Al$_{3}$Pd$_{2}$Sm [P6/mmm]; HSE06+D3; volume 17.0 Å³ per atom; vs measured: volume = 17.76 Å³/atom (diffraction)
SrIn2As2 [P63/mmc]; r²SCAN+D4; lattice constant a 4.236 Å; lattice constant c 18.154 Å; vs measured: a = 4.215, c = 18.067 Å (hexagonal)
Fe$_{3}$Y [R-3m]; GGA-PBEsol; lattice constant a 4.981 Å; lattice constant c 23.815 Å; vs measured: a = 5.133, c = 24.6 Å (PuNi3 type)
CaC$_{2}$ [I4/mmm]; vdW-DF3-opt2; lattice constant a 3.828 Å; lattice constant c 6.356 Å; vs measured: a = 3.878, c = 6.383 Å (tetragonal)
eitelite Na$_{2}$MgC$_{2}$O$_{6}$; rVV10; formation energy -2.01 eV per atom
AlTa$_{4}$C$_{3}$ MAX phase; GGA-PBEsol; formation energy -0.58 eV per atom
BaMnF4 [Cmc21]; RPBE; formation energy -3.07 eV per atom
NiCeC$_{2}$ [Amm2]; vdW-DF-cx; elastic constant C33 254 GPa; elastic constant C44 112 GPa; elastic constant C66 66.3 GPa